Benchmark for KNiPO4 (Pna21)

Volume. Calculations give 14.56 Å³/atom with PBE+U and 14.03 Å³/atom with r2SCAN+U. Experiment gives 14.12 Å³/atom (diffraction).